Computed values

Q: What does HSE06 give for beryllium fluoride (BeF₂) (space group Cmc2₁)?
A: The calculated min. direct gap is 10.97 eV.

Task: estimate the HSE06 result for As4 O9 Pb3 (space group R3m).
Answer: calculated min. direct gap 3.60 eV, bandgap calculated with spin–orbit coupling (SOC) 3.34 eV, crystal density 6.03 g/cm³ and energy relative to competing phases 39 meV/atom

Q: What does HSE06 give for silver indium sulfide (AgInS₂) (space group Fd-3m)?
A: The calculated min. direct gap is 0.88 eV, the crystal density is 5.97 g/cm³ and the energy relative to competing phases is 98 meV/atom.
Measurements on AgInS2 (chalcopyrite, I-42d) find a band gap of 1.9 eV (direct, at unspecified low temperature, electroreflectance) and a density of 4.97 g/cm³.

Task: estimate the HSE06 result for GeSe (space group C2/m).
Answer: calculated min. direct gap 0.57 eV and bandgap calculated with spin–orbit coupling (SOC) 0.53 eV
As measured, GeSe (orthorhombic layered, Pnma) has a smallest direct gap of 1.21 eV (300 K, photoreflectance). As measured, GeSe (orthorhombic, Pnma) has a band gap of 1.16 eV.

Task: estimate the HSE06 result for Mg3CdSb8 (space group C222).
Answer: calculated min. direct gap 1.30 eV

Q: What does HSE06 give for K3 N3 Os1 (space group P6₃/m)?
A: The calculated min. direct gap is 3.89 eV and the bandgap calculated with spin–orbit coupling (SOC) is 3.66 eV.

Q: What does HSE06 give for AgNiCoO4 (space group Pnma)?
A: The calculated min. direct gap is 1.36 eV.

Task: estimate the HSE06 result for Bi4 Pb7 Se2 Te11 (space group C2/m).
Answer: calculated min. direct gap 1.05 eV

Task: estimate the HSE06 result for Cu4 O8 Ra1 Sr1 (space group Pmmm).
Answer: calculated min. direct gap 2.90 eV, crystal density 5.36 g/cm³ and energy relative to competing phases 8 meV/atom

Task: estimate the HSE06 result for tetragonal perovskite barium titanate.
Answer: calculated min. direct gap 3.77 eV
Experimentally, it has a smallest direct gap of 3.13 eV (tetragonal, single crystal, 298 K, from k^2 extrapolation, optical absorption edge).

Q: What does HSE06 give for CaTa2O4 (space group Pbcn)?
A: The calculated min. direct gap is 2.55 eV, the bandgap calculated with spin–orbit coupling (SOC) is 2.19 eV, the crystal density is 8.85 g/cm³ and the energy relative to competing phases is 43 meV/atom.

Q: What does HSE06 give for Ag1 N2 P1 (space group I-42d)?
A: The calculated min. direct gap is 4.17 eV, the bandgap calculated with spin–orbit coupling (SOC) is 3.31 eV, the crystal density is 6.30 g/cm³ and the energy relative to competing phases is 144 meV/atom.

Task: estimate the HSE06 result for ordered Ga₀.₂Al₀.₈As (space group R3m).
Answer: calculated min. direct gap 2.02 eV

Task: estimate the HSE06 result for Mn2Fe2Al2Si5 (space group P-4c2).
Answer: calculated min. direct gap 0.65 eV

Task: estimate the r2SCANh result for Cr1 O4 W1 (space group Cmmm).
Answer: calculated min. direct gap 1.74 eV, crystal density 7.96 g/cm³ and energy relative to competing phases 18 meV/atom

Task: estimate the HSE06 result for Al3 O7 V1 (space group R3m).
Answer: calculated min. direct gap 4.96 eV

Q: What does HSE06+D3 give for Ag2 Ga1 La1 S4 (space group I-42m)?
A: The calculated min. direct gap is 1.43 eV, the bandgap calculated with spin–orbit coupling (SOC) is 1.11 eV, the crystal density is 5.59 g/cm³ and the energy relative to competing phases is 58 meV/atom.

Q: What does HSE06+D3 give for RaGeAs2 (space group P21/c)?
A: The calculated min. direct gap is 1.03 eV, the bandgap calculated with spin–orbit coupling (SOC) is 0.97 eV, the crystal density is 6.50 g/cm³ and the energy relative to competing phases is 35 meV/atom.

Task: estimate the HSE06 result for Cu3 Mg2 O6 Sb1 (space group R-3c).
Answer: calculated min. direct gap 2.53 eV, crystal density 5.30 g/cm³ and energy relative to competing phases -46 meV/atom

Task: estimate the HSE06 result for O8 Pd6 Zr1 (space group Fm-3m).
Answer: calculated min. direct gap 2.90 eV

Q: What does r2SCAN+U give for Fe2 Ni1 O6 Pd1 (space group R3)?
A: The calculated min. direct gap is 1.36 eV.

Task: estimate the HSE06 result for B3 Be1 Ir1 (space group Pmn2₁).
Answer: calculated min. direct gap 2.34 eV, bandgap calculated with spin–orbit coupling (SOC) 1.94 eV, crystal density 9.50 g/cm³ and energy relative to competing phases 110 meV/atom

Task: estimate the HSE06 result for Li3 O12 W2 Y3 (space group Ia-3d).
Answer: calculated min. direct gap 4.98 eV, bandgap calculated with spin–orbit coupling (SOC) 4.91 eV, crystal density 6.23 g/cm³ and energy relative to competing phases 13 meV/atom

Q: What does r2SCANh give for K1 Nb3 O12 Se2 (space group R32)?
A: The calculated min. direct gap is 4.61 eV, the bandgap calculated with spin–orbit coupling (SOC) is 4.45 eV, the crystal density is 4.04 g/cm³ and the energy relative to competing phases is 21 meV/atom.

Task: estimate the r2SCAN+U result for Be2 Co1 Cu1 O4 (space group P6₃/mmc).
Answer: calculated min. direct gap 2.84 eV

Task: estimate the HSE06 result for MgTe (space group P63/mmc).
Answer: calculated min. direct gap 2.17 eV
In experiments on MgTe (zincblende, F-43m), the band gap is 3.4 eV (direct, low temperature).

Task: estimate the HSE06 result for Be2 La2 O7 Si1 (space group P2₁).
Answer: calculated min. direct gap 6.26 eV, bandgap calculated with spin–orbit coupling (SOC) 6.18 eV, crystal density 5.05 g/cm³ and energy relative to competing phases 61 meV/atom

Task: estimate the r2SCANh result for Ba2 Hg1 Mo1 O6 (space group I4/m).
Answer: calculated min. direct gap 3.23 eV, bandgap calculated with spin–orbit coupling (SOC) 2.73 eV, crystal density 7.46 g/cm³ and energy relative to competing phases 82 meV/atom

Q: What does HSE06 give for 3R-AgScO₂?
A: The calculated min. direct gap is 4.16 eV, the bandgap calculated with spin–orbit coupling (SOC) is 3.53 eV, the crystal density is 5.54 g/cm³ and the energy relative to competing phases is -28 meV/atom.
In the lab, it shows an optical gap of 3.8 eV (powder, diffuse reflectance).

Task: estimate the HSE06 result for zinc orthotellurate (Zn₃TeO₆) (space group Ia-3).
Answer: calculated min. direct gap 2.95 eV

Q: What does HSE06 give for Al4 Ge3 O12 (space group C2/m)?
A: The calculated min. direct gap is 4.84 eV and the bandgap calculated with spin–orbit coupling (SOC) is 4.84 eV.

Q: What does HSE06 give for In3 Mg1 Sb3 Te1 (space group R3m)?
A: The calculated min. direct gap is 0.90 eV.